{"formula": "Ge4SeTe3", "sg": "Cmmm", "xc": "HSE06 hybrid DFT", "average volume per atom [A^3/atom]": 25.4}
{"formula": "MgCd2SeTe2", "sg": "C2", "xc": "MS1", "average volume per atom [A^3/atom]": 29.1}
{"formula": "InAu2AsS4", "sg": "P1", "xc": "r2SCAN meta-GGA", "average volume per atom [A^3/atom]": 26.3}
{"formula": "Sn2Ge2STe3", "sg": "Pm", "xc": "rVV10", "average volume per atom [A^3/atom]": 30.3}
{"formula": "Fr2Tl2I3Br", "sg": "Pm", "xc": "rVV10", "average volume per atom [A^3/atom]": 48.7}
{"formula": "rubidium gold carbide (RbAuC2)", "sg": "P4/mmm", "xc": "PET-OMat-S+D3(BJ) (machine-learned potential)", "average volume per atom [A^3/atom]": 26.3}
{"formula": "AgGa2PTe2", "sg": "I-4m2", "xc": "DFT-LDA", "average volume per atom [A^3/atom]": 25.9}
{"formula": "3R-silver aluminate", "case": "under an applied pressure of 1.5 GPa", "xc": "PET-OMat-S (machine-learned potential)", "average volume per atom [A^3/atom]": 11.2, "experiment": "AgAlO2 (P63/mmc) at ambient pressure: volume 11.09 Å³/atom (diffraction)"}
{"formula": "Nb2CuCS2", "sg": "P3m1", "xc": "TM", "average volume per atom [A^3/atom]": 14.4}
{"formula": "SnGe2SiO8", "sg": "C2/m", "xc": "PET-OMat-S (machine-learned potential)", "average volume per atom [A^3/atom]": 10.0}
{"formula": "Sn4GeSi3", "sg": "R3m", "xc": "r2SCAN meta-GGA", "average volume per atom [A^3/atom]": 27.5}
{"formula": "lanthanum aluminum tantalum oxide (LaAlTa2O8)", "sg": "Imm2", "xc": "r2SCAN meta-GGA", "average volume per atom [A^3/atom]": 13.2}
{"formula": "scandium aluminate", "sg": "R-3", "xc": "DFT-LDA", "average volume per atom [A^3/atom]": 9.8, "experiment": "ScAlO3 (Pnma): volume 9.30 Å³/atom (293 K, diffraction)"}
{"formula": "H4NF", "sg": "P63mc", "case": "at 9 GPa", "xc": "PET-OMat-S+D3(BJ) (machine-learned potential)", "average volume per atom [A^3/atom]": 7.6, "experiment": "H4NF (P63mc) at ambient pressure: volume 10.17 Å³/atom (diffraction)"}
{"formula": "Ba4SiGeO8", "sg": "Pmn21", "case": "under an applied pressure of 8 GPa", "xc": "PET-OMat-S (machine-learned potential)", "average volume per atom [A^3/atom]": 15.5}
{"formula": "NaBeAs", "sg": "P-6m2", "xc": "PET-MAD-S 1.6 (machine-learned potential)", "average volume per atom [A^3/atom]": 19.0, "experiment": "NaBeAs (P63/mmc): volume 18.85 Å³/atom (diffraction)"}
{"formula": "rutile lead dioxide", "xc": "DFT-LDA", "average volume per atom [A^3/atom]": 13.6, "experiment": "volume 13.88 Å³/atom (diffraction)"}
{"formula": "In4GaAs2Sb3", "sg": "R3m", "xc": "HSE06 hybrid DFT", "average volume per atom [A^3/atom]": 31.2}
{"formula": "Ba-Au-Sn compound BaAu2Sn2", "sg": "P21/m", "xc": "HSE06 hybrid DFT", "average volume per atom [A^3/atom]": 26.3, "experiment": "BaAu2Sn2 (P4/nmm): volume 25.76 Å³/atom (273 K, diffraction)"}
{"formula": "Al5As4Sb", "sg": "I-4m2", "case": "uniaxially strained by -0.5% along [001]", "xc": "PET-OMat-S+D3(BJ) (machine-learned potential)", "average volume per atom [A^3/atom]": 23.9}
{"formula": "SrRhSi", "sg": "P4/nmm", "xc": "r2SCAN+rVV10", "average volume per atom [A^3/atom]": 24.3}
{"formula": "Mg2GeSi", "sg": "Amm2", "xc": "PET-OMat-S (machine-learned potential)", "average volume per atom [A^3/atom]": 19.7}
{"formula": "Sb2S2Se", "sg": "R-3m", "case": "under an applied pressure of 3 GPa", "xc": "r2SCAN+D3(BJ)", "average volume per atom [A^3/atom]": 23.5}
{"formula": "tungsten molybdenum sulfide (WMoS4)", "sg": "P-6m2", "case": "under biaxial strain of +1.5% in the (0001) plane", "xc": "r2SCAN+D3(BJ)", "average volume per atom [A^3/atom]": 18.4}
{"formula": "silver cadmium gallium oxide (AgCd2GaO4)", "sg": "Pmn21", "xc": "MACE-MPA-0 (machine-learned potential)", "average volume per atom [A^3/atom]": 15.6}
{"formula": "Mg2Cd4SeSTe4", "sg": "C2", "xc": "r2SCAN meta-GGA", "average volume per atom [A^3/atom]": 28.4}
{"formula": "GaBr2I", "sg": "P63/mmc", "case": "under biaxial strain of -1.5% in the (11-20) plane", "xc": "WC", "average volume per atom [A^3/atom]": 39.7}
{"formula": "InAl5GaP4Sb3", "sg": "Cm", "xc": "HSE06 hybrid DFT", "average volume per atom [A^3/atom]": 24.5}
{"formula": "GaAl3N4", "sg": "R3m", "case": "at 8 GPa", "xc": "PET-OMAD-S (machine-learned potential)", "average volume per atom [A^3/atom]": 10.3}
{"formula": "NaLaIn2Cl6", "sg": "R3", "xc": "r2SCAN meta-GGA", "average volume per atom [A^3/atom]": 31.8}
{"formula": "gallium bismuth sulfide (GaBiS4)", "sg": "Cmmm", "xc": "HISS", "remark": "doubtful: it relaxed to a cell whose proportions differ from the given one's by over 8%", "average volume per atom [A^3/atom]": 22.7}
{"formula": "Si5C2Ge3", "sg": "R3m", "case": "under an applied pressure of 6 GPa", "xc": "r2SCAN meta-GGA", "average volume per atom [A^3/atom]": 15.7}